Calculated properties

PET-OMat-S (machine-learned potential) gives monoclinic CuSnZn₂O₄ in C2/m, no. 12 (+0.75% biaxial strain in the (001) plane) an E_strain of 0.625 meV/atom and a half-trace of the in-plane stress tensor (compression negative) of 0.981 GPa.
GGA-PBE predicts that monoclinic NiFe in C2/m, no. 12 has a unit-cell parameter a of 9.357 Å, a length of lattice vector b of 2.509 Å, a c lattice constant of 4.378 Å, a density of 8.373 g/cm3, a mean NN distance of 2.502 Å and a ∠(a, c) of the conventional cell of 117.8 °. When NiFe (tetrataenite, P4/mmm) is measured, the density is 8.28 g/cm³.
MACE-MPA-0 (machine-learned potential) predicts that tetragonal aluminum orthotantalate in I-4m2, no. 119 (remark: without LO-TO splitting) has an ω_max(Γ) of 702 cm-1.
PET-MAD-S 1.6 (machine-learned potential) predicts that MgCdTe2 in P3m1 (+1.5% uniaxial strain along [11-20]) has an E_strain of 0.908 meV/atom and an applied uniaxial stress (σ > 0 for tension) of 0.550 GPa.
PET-MAD-S 1.6 (machine-learned potential) predicts that In3BN4 in Pm has a volume of 12.9 Å^3/atom.
GGA-PBEsol gives rhombohedral ZrCrCSi in R3m, no. 160 (on the lattice of TiCrCSi) a mean NN distance of 2.116 Å and an average Zr-site bond length (3 nearest neighbors) of 2.200 Å.
GGA-PBE predicts that orthorhombic magnesium metasilicate in Ibam, no. 72 has a formation energy per atom of -2.78 eV per atom. Measurements on MgSiO3 (enstatite, Pbca) find a formation enthalpy of -1545.6 kJ/mol (298.15 K).
PBE0 gives trigonal Sc₂Al₃BN₆ in P3m1, no. 156 a calculated smallest direct gap of 4.408 eV.
PW91 gives trigonal Cd₃ZnSe₄ in P3m1, no. 156 (+4.5% uniaxial strain along [11-20]) an average electron effective mass of 0.07 mₑ.
PET-OMat-S (machine-learned potential) gives rhombohedral PbSi₄Ge₅ in R3m, no. 160 a G_VRH of 32.78 GPa, a Young's modulus (Voigt–Reuss–Hill average) of 83.10 GPa, an elastic stiffness c11 of 107.7 GPa, an elastic stiffness c12 of 28.57 GPa, an elastic stiffness c13 of 41.03 GPa and an elastic stiffness c33 of 99.57 GPa.
PET-OMAD-S (machine-learned potential) predicts that Cu6InSn in P4/mmm (+1% biaxial strain in the (001) plane, other dimensions held) has an E_strain of 2.076 meV/atom and a half-trace of the in-plane stress tensor (compression negative) of 2.348 GPa.
MACE-MPA-0 (machine-learned potential) gives tetragonal Ba₃Ru₂O₇ in I4/mmm, no. 139 a G_VRH of 46.90 GPa, a Young's modulus (Voigt–Reuss–Hill average) of 123.4 GPa, an elastic stiffness c11 of 157.4 GPa, an elastic stiffness c12 of 79.98 GPa, an elastic stiffness c13 of 87.16 GPa and an elastic stiffness c33 of 186.9 GPa.
GGA-PBE gives tetragonal Mn₂Ga₂Ge in P-4c2, no. 116 a max. atomic spin moment ms of 2.610 μB.
rigid-ion Morse (force field) predicts that rhombohedral zinc metasilicate in R32, no. 155 (-1% biaxial strain in the (0001) plane) has a volume of 8.8 Å^3/atom. Experimentally, unstrained ZnSiO3 (C2/c) has a volume of 11.05 Å³/atom (diffraction).
GW (G0W0 from PBE) gives hexagonal In₂GaAlO₆ in P-6m2, no. 187 (+1% biaxial strain in the (0001) plane) a calculated smallest direct gap of 3.615 eV.
GGA-PBEsol gives Na6CS in P-6m2 a volume of 21.1 Å^3/atom.
PET-OMAD-S (machine-learned potential) predicts that orthorhombic SnGe in Fmmm, no. 69 (+1.5% shear strain between [010] and [100]) has an E_strain of 0.398 meV/atom and a shearing stress of 0.370 GPa.
HSE gives hexagonal Cs₆CuAgO₂ in P-6m2, no. 187 (remark: doubtful: the differences between the cells may be largely numerical noise or rounding) a calculated smallest direct gap of 2.308 eV.
GFN1-xTB (tight binding) predicts that rhombohedral In₂Ga₅P₇ in R3m, no. 160 (+1.5% uniaxial strain along [1-100]) has an E_strain of 1.488 meV/atom and an applied uniaxial stress (σ > 0 for tension) of 1.394 GPa.
LAK gives cubic SiSn in Pm-3m, no. 221 (at 2 GPa) a volume of 20.5 Å^3/atom.
r2SCAN+rVV10 predicts that FeCr2O4 in Fd-3m (remark: doubtful) has an electronic density of states near the Fermi level (within about 0.4 eV) of 0.385 states/eV per atom and a spin polarization near EF of 98.59 %.
PET-OMat-S (machine-learned potential) gives hcp cobalt metal (+2.4% biaxial strain in the (0001) plane, other dimensions held) a softest optical mode frequency at q = 0 (negative if unstable) of 145.0 cm-1.
GGA-PBE gives Mg2ZnO3 in P-6m2 (-0.5% biaxial strain in the (0001) plane) a volume of 11.4 Å^3/atom.
vdW-DF-cx gives hexagonal close-packed nickel (no spin) (remark: doubtful: it includes the strain energy of another functional's geometry) a total energy relative to the FM-initialised calculation of 51.53 meV per Ni atom.